In3AlAs4 (Pmm2) by DFT-PBE → volume 28.0 Å³ per atom
ordered GaAs0.4Sb0.6 (R3m, rhombohedral), +1.5% uniaxial strain parallel to [0001] by r²SCAN+D3(BJ) → energy relative to the unstrained cell 2.091 meV/atom, uniaxial stress, positive in tension 1.704 GPa
Si3CGe2 (I-4m2, tetragonal) by DFT-PBEsol → volume 17.1 Å³ per atom
B2 RuAl (Pm-3m, cubic), (001) in-plane biaxial strain of -1% by MACE-MPA-0 (machine-learned potential) → lowest optical phonon at the zone centre (negative if imaginary) 295.6 cm⁻¹
w-BN (P63mc), +1.5% biaxial strain in the (0001) plane, other dimensions held by HSE06@PBE → calculated smallest direct gap 9.647 eV; vs experiment: BN (hexagonal (h-BN), P63/mmc): smallest direct gap = 6.4 eV (film, 300 K, photocurrent spectroscopy)
ordered Ga0.5Al0.5Sb (P-4m2, tetragonal) by DFT-PBE → formation energy -0.18 eV per atom
TiVSi4 (F222, orthorhombic), P = 6 GPa by DFT-PBEsol → volume 12.6 Å³ per atom
ordered In0.5Ga0.5S0.75Te0.25, two-dimensional crystal by DFT-PBEsol → calculated smallest direct gap 1.257 eV
ordered In0.5Ga0.5As (P3m1, trigonal), P = 6 GPa by SevenNet-l3i5 (machine-learned potential) → volume 24.2 Å³ per atom
WO3 (P4/nmm), -2% biaxial strain in the (001) plane by DFT (LDA) → volume 13.3 Å³ per atom; vs experiment: unstrained WO3 (P4/nmm): volume = 13.83 Å³/atom (diffraction)
HfNbO4 (I41/amd, tetragonal), +1.5% biaxial strain parallel to (100), zero out-of-plane strain by DFT-PBE → energy relative to the unstrained cell 8.787 meV/atom, mean in-plane stress, positive in tension 8.869 GPa
Ag3Zn (Pm-3m, cubic) by LAK → density of states within about 0.2 eV of the Fermi level 0.272 states/eV per atom, mean Fermi velocity 12.92 10⁵ m/s
PtNi3Ge4 (Pm, monoclinic) by AM05 → volume 13.9 Å³ per atom
ordered In0.8Ga0.2Sb (Imm2, orthorhombic), +2.4% uniaxial deformation along [001], cell otherwise fixed by DFT-r2SCAN → energy relative to the unstrained cell 3.829 meV/atom, uniaxial stress, positive in tension 1.513 GPa
AgCuCl2 (P3m1, trigonal), (0001) in-plane biaxial strain of +3.6% by AM05 → electron effective mass 0.27 electron masses
FeB-type YNi (Pnma, orthorhombic), P = 10 GPa by DFT-PBEsol → volume 17.5 Å³ per atom; vs experiment: YNi (Pnma) at ambient pressure: volume = 20.34 Å³/atom (diffraction)